Pd2CuNiIn4Bi2 in P3m1, (2,2) superlattice / AM05 / density of states within about 0.4 eV of the Fermi level: 0.455 states/eV per atom
ordered GaTe0.5Se0.5, 2D sheet / HSEsol (remark: doubtful) / ionization energy: 5.61 eV
HfTiO in P2/m, (1,1) superlattice / BEEF-vdW / volume: 14.0 Å³ per atom
LaGdTa2O8 in P-1, (2,2) superlattice / DFT-PBEsol / formation energy: -3.33 eV per atom
orthorhombic barium titanium oxide / DFT-r2SCAN (remark: doubtful) / hole mass (harmonic mean over directions): 1.255 m_e
NbAs (niobium monoarsenide) in I4_1md / DFT-PBEsol / volume: 17.1 Å³ per atom; vs expt.: volume 17.39 Å³/atom (diffraction)
Eu4As2O in I4/mmm / DFT-HSE06 / volume: 26.7 Å³ per atom; vs expt.: volume 26.57 Å³/atom (diffraction)
Cu3Au-type SnNi3 / MACE-MPA-0 (machine-learned potential) / volume: 12.9 Å³ per atom; vs expt.: volume 13.03 Å³/atom (diffraction)
ordered CaMg2Se1.5S1.5 in P2/c, (2,2) superlattice / PET-OMat-S+D3(BJ) (machine-learned potential) / bulk modulus: 67 GPa
V4MnCrAl2 in P-4m2, (1,1) superlattice / DFT-r2SCAN / density of states within about 0.4 eV of the Fermi level: 1.073 states/eV per atom
HfVTe4 in P-3m1, (1,1) superlattice / rVV10 / elastic constant C13: 19.35 GPa / elastic constant C33: 43.17 GPa / elastic constant C44: 15.04 GPa / largest spin moment on one atom: 1.505 μB / Poisson's ratio (Hill average): 0.307
Mn2FeIr2CoAlGa in P-4m2, (2,2) superlattice / HISS / largest spin moment on one atom: 4.158 μB
CoNi3Se2S2 in P-42m, (2,2) superlattice / MGGAC / magnetic moment: 0.15 μB per atom
Cu3FeS4 in P-43m / DFT-r2SCAN / density of states within about 0.4 eV of the Fermi level: 0.464 states/eV per atom / spin polarisation near the Fermi level: 76.36 % / shear modulus (Hill average): 23.15 GPa / Young's modulus (Hill average): 59.02 GPa / elastic constant C11: 81.31 GPa / elastic constant C12: 24.84 GPa
Co2Ni2In2BiSb in Pm, 1 + 1 superlattice / DFT-HSE06 / theoretical band gap: 0.00 eV
NaLiPbGeBr6 in R3 / DFT-r2SCAN / volume: 31.2 Å³ per atom